zincblende SrO | HSE06 | volume: 21.8 Å³/atom; vs observed: SrO (Fm-3m): volume = 17.19 Å³/atom (298 K, diffraction)
Ge5Si (Imm2) | r2SCAN | lowest optical phonon at the zone centre (negative if imaginary): 86.20 cm⁻¹ | mean lattice thermal conductivity at 300 K: 46.84 W/(m K) | mean lattice thermal conductivity at 300 K with a single isotope of each element: 53.37 W/(m K)
Heusler MnPd<sub>2</sub>In, +0.75% biaxial strain in the (001) plane | WC | net magnetic moment: 1.06 μB/atom
tetragonal Ti<sub>4</sub>MoPd (#123) | EAM (force field) (remark: doubtful: the cell is unstable against strain in DFT) | shear modulus (Hill average): 48.00 GPa | Young's modulus (Hill average): 129.6 GPa | elastic constant C11: 179.0 GPa | elastic constant C12: 127.6 GPa | elastic constant C13: 132.7 GPa | elastic constant C33: 158.2 GPa
tetragonal TiNb<sub>2</sub>Mo<sub>3</sub> (#123) | PBEsol | bulk modulus: 214 GPa
trigonal CsTiO<sub>6</sub>Br (#149), on the lattice of CsTiO6I | r2SCAN | mean distance to the nearest neighbour: 1.978 Å | mean distance from the Br site to its 6 nearest neighbours: 1.814 Å
trigonal BaIrPdO<sub>6</sub> (#149), -1.6% biaxial strain in the (0001) plane | MACE-MPA-0 (machine-learned potential) | energy relative to the unstrained cell: 4.214 meV/atom | mean in-plane stress, positive in tension: -2.675 GPa
triclinic ZnScTlSSe<sub>3</sub> (#1) | PBEsol | transverse speed of sound in a polycrystal: 1.460 km/s | elastic Debye temperature: 164.0 K
trigonal HfMoTi<sub>2</sub>S<sub>8</sub> (#156) | HSE06 | calculated band gap: 0.00 eV
LaTiIr2Ga (I-4m2) | PBEsol | formation energy: -0.74 eV/atom
rhombohedral B<sub>7</sub>N<sub>6</sub>P (#160) | HSE06 | formation energy: -0.89 eV/atom
triclinic Mg<sub>6</sub>SO<sub>3</sub>Se<sub>2</sub> (#1), at 6 GPa | r2SCAN | longest distance from S to its first shell of neighbours: 2.479 Å | change in volume: -14.43 %
tetragonal SrPtGe<sub>3</sub> (#107) | SevenNet-0 (machine-learned potential) | lowest optical phonon at the zone centre (negative if imaginary): 54.09 cm⁻¹
M-type LuTaO<sub>4</sub> (#15) | r2SCAN | shortest distance from Ta to another atom: 1.868 Å
orthorhombic TaNi<sub>5</sub> (#65), -1.5% biaxial strain in the (001) plane | r2SCAN | lowest optical phonon at the zone centre (negative if imaginary): 149.6 cm⁻¹
trigonal YAgS<sub>2</sub> (#164) | PBEsol | mean electron effective mass: 0.41 m_e
hafnon (HfSiO<sub>4</sub>), +2% biaxial strain in the (100) plane | PET-MAD-S 1.6 (machine-learned potential) | mean lattice thermal conductivity at 300 K: 14.98 W/(m K) | lattice thermal conductivity across the c axis at 300 K: 14.07 W/(m K) | lattice thermal conductivity along the c axis at 300 K: 16.80 W/(m K) | mean lattice thermal conductivity at 300 K with a single isotope of each element: 15.08 W/(m K); vs observed: unstrained HfSiO4 (I41/amd): thermal conductivity = 13.3 W/(m K) (polycrystal, 97.6% dense, 303 K, laser flash and hot disk), thermal conductivity = 11 W/(m K) (polycrystal, 295 K)
monoclinic Sn<sub>2</sub>Pt<sub>2</sub>S<sub>7</sub>Te (#8) | r2SCAN+SOC | mean electron effective mass: 0.42 m_e
NbIrCo2 (P4/mmm), -0.8% biaxial strain in the (110) plane | r2SCAN | phonon-limited resistivity at 300 K: 10.5 μΩ cm
trigonal Zr<sub>2</sub>TiVN<sub>4</sub> (#156) | r2SCAN | volume: 10.5 Å³/atom
orthorhombic ZnHgS<sub>2</sub> (#31), +0.75% biaxial strain in the (001) plane | PBEsol | lowest optical phonon at the zone centre (negative if imaginary): 17.08 cm⁻¹
tetragonal CaRhAl<sub>4</sub>Si<sub>2</sub> (#123) | LDA | density of states within about 0.2 eV of the Fermi level: 0.196 states/eV per atom
CsAuF6 (R-3m) | optPBE-vdW | lowest optical phonon at the zone centre (negative if imaginary): -35.03 cm⁻¹
PtRh3 (Cmmm) | PBEsol | volume: 13.9 Å³/atom